Simulation summary

At the hybrid DFT (HSE06) level, InTiBr6 (#148) (remark: doubtful: it includes the strain energy of another functional's geometry) shows a formation energy from the elements of -1.09 eV per atom.
According to hybrid DFT (HSE06), AlGa3N2P2 (#6) (remark: doubtful: it includes the strain energy of another functional's geometry) has a formation energy from the elements of -0.47 eV per atom.
According to MACE-MPA-0 (machine-learned potential), Ni12Pd3Fe (#123) has a formation energy from the elements of 0.01 eV per atom.
At the DFT (PBEsol) level, Si5Ge6C (#6) shows a formation energy from the elements of 0.18 eV per atom.
According to r2SCAN+D3(BJ), SbGa3Se6 (#11) has a formation energy from the elements of -0.50 eV per atom.
At the DFT (PBEsol) level, Al6CoGe2 (#189) (ordering with P-62m symmetry, 42% of pairs unlike) shows a formation energy from the elements of -0.04 eV per atom.
At the MACE-MPA-0 (machine-learned potential) level, Au3Ni2Y3 (#189) shows a formation energy from the elements of -0.69 eV per atom.
According to DFT (PBEsol), Al3CuPr (#107) has a formation energy from the elements of -0.41 eV per atom.
According to DFT (PBEsol), YSi2 (#191) has a formation energy from the elements of -0.62 eV per atom.
According to PET-MAD-S 1.6 (machine-learned potential), In4GaP4Bi (R3m) has a formation energy from the elements of -0.26 eV per atom.
According to PET-OMat-S (machine-learned potential), AlCo2Mn (#225) has a formation energy from the elements of -0.38 eV per atom. As measured, AlCo2Mn (alloy, Pm-3m) has a formation enthalpy of -0.2861 eV/atom (298 K, high-temperature direct synthesis calorimetry).
According to MACE-MPA-0 (machine-learned potential), AlCu3S4 (#121) has a formation energy from the elements of -0.52 eV per atom.
According to DFT (PBEsol), K2RbP (#221) has a formation energy from the elements of 0.00 eV per atom.
At the DFT (r2SCAN) level, Pb2Ge3C (#8) shows a formation energy from the elements of 0.55 eV per atom.
At the SG4 level, Zn2Au3Cu3Ba8 (#42) (ordering with Fmm2 symmetry, 100% of pairs unlike) (remark: doubtful: it includes the strain energy of another functional's geometry) shows a formation energy from the elements of -0.24 eV per atom.
According to DFT (PBEsol), Sn4Pt2Mg3 (#12) has a formation energy from the elements of -0.39 eV per atom.
According to DFT (r2SCAN), NiScNSe (#123) (remark: doubtful: a missing or small moment may come from starting with too little spin, or none) has a formation energy from the elements of -0.77 eV per atom.
At the PET-OMAD-S (machine-learned potential) level, HfW2N (P4/nmm) shows a formation energy from the elements of -0.91 eV per atom.
At the DFT (LDA) level, Al5GaInAs7 (#160) (remark: doubtful: it includes the strain energy of another functional's geometry) shows a formation energy from the elements of -0.42 eV per atom.
At the optPBE-vdW level, Mo2CrTiC2N2 (#164) shows a formation energy from the elements of -0.45 eV per atom.
According to r2SCAN+D3(BJ), ZnAs2F12 (#2) has a formation energy from the elements of -2.34 eV per atom.
At the DFT (PBEsol) level, In5Zn3La2 (#5) shows a formation energy from the elements of -0.35 eV per atom.
According to PET-MAD-S 1.6 (machine-learned potential), AlIn5P6 (#12) has a formation energy from the elements of -0.13 eV per atom.
At the SCAN level, RbAuCl4 (C2/c) (remark: doubtful: it includes the strain energy of another functional's geometry) shows a formation energy from the elements of -1.16 eV per atom. In experiments on RbAuCl4 (C2/c), the formation enthalpy is -1.06 eV/atom (isoperibol solution calorimetry).